Simulation summary

alpha-Sn
functional: TPSS
remark: without LO-TO splitting
highest-frequency Γ mode without LO–TO splitting: 180 cm-1
lab value: Sn (alpha (diamond cubic), Fd-3m): highest zone-centre phonon = 196.7 cm⁻¹ (film, 300 K, Raman mapping)

tetragonal WO3 in P4/ncc, at 8 GPa
functional: r²SCAN
remark: without LO-TO splitting
highest-frequency Γ mode without LO–TO splitting: 1110 cm-1

Cs2SnI6 in Fm-3m, +0.75% biaxial strain in the (001) plane
functional: PET-MAD-S 1.6 (machine-learned potential)
remark: without LO-TO splitting
highest-frequency Γ mode without LO–TO splitting: 160 cm-1

2H graphite (C), (0001) in-plane biaxial strain of +3%
functional: vdW-DF
remark: without LO-TO splitting
highest-frequency Γ mode without LO–TO splitting: 1335 cm-1
lab value: unstrained C (P63/mmc): highest zone-centre phonon = 1338 cm⁻¹ (polycrystal, UV Raman)

tetragonal I1 Mg1 Sc1 Te2 in I-4m2, No. 119
functional: PET-MAD-S 1.6 (machine-learned potential)
remark: without LO-TO splitting
highest-frequency Γ mode without LO–TO splitting: 276 cm-1

tetragonal Ba2 O6 Ti1 Zr1 in P4/mmm, No. 123, (100) in-plane biaxial strain of +1%
functional: rigid-ion Morse (force field)
remark: without LO-TO splitting
highest-frequency Γ mode without LO–TO splitting: 910 cm-1

Ga3PAs2 in Imm2, -2.25% uniaxial strain along [001]
functional: r²SCAN
remark: without LO-TO splitting
highest-frequency Γ mode without LO–TO splitting: 364 cm-1

monoclinic Mo1 Ta1 W6 in P2/m, No. 10
functional: PET-OMAD-S (machine-learned potential)
remark: without LO-TO splitting
highest-frequency Γ mode without LO–TO splitting: 225 cm-1